Computed values

Nb2O5 (Cmmm, #65)
functional: r2SCAN
mean atomic volume: 13.8 Å3/atom
experiment: Nb2O5 (C2/c): volume 11.91 Å³/atom (diffraction)

ordered Si0.5Ge0.5 (P3m1, #156), +1% uniaxial deformation along [1-100], cell otherwise fixed
functional: LDA
theoretical Eg^dir: 0.310 eV

B2 CoGa (Pm-3m), -3% biaxial strain in the (001) plane
functional: LAK
DOS within ~0.2 eV of EF: 0.527 states/eV per atom
avg. Fermi velocity vF: 2.992 10⁵ m/s
strain energy: 13.21 meV per atom
mean in-plane normal stress in the tension-positive convention: -5.359 GPa

Co3Ti3Ge2Si (P-6, #174), biaxial ε∥ = +2%, (0001) plane
functional: PBEsol
mean atomic volume: 13.3 Å3/atom

SnGeTe2 (Cm)
functional: PBEsol
minimum optical phonon frequency ω_min at the Γ point (imaginary modes negative): 36.00 cm⁻¹

MgZn6Se7 (R3m)
functional: PET-MAD-S 1.6+D3(BJ) (machine-learned potential)
ΔEf: -0.94 eV per atom

In2Sc5N7 (I4/mmm, #139)
functional: PBE
theoretical Eg^dir: 0.264 eV

Sc3B5As8 (Pm, #6)
functional: r2SCAN
ρ_calc: 4.616 g/cm³
mean nearest-neighbor separation: 2.123 angstrom
lattice parameter a: 9.020 angstrom
length of lattice vector b: 3.439 angstrom
lattice constant c: 9.150 angstrom
angle β between the conventional lattice vectors a and c: 92.48 deg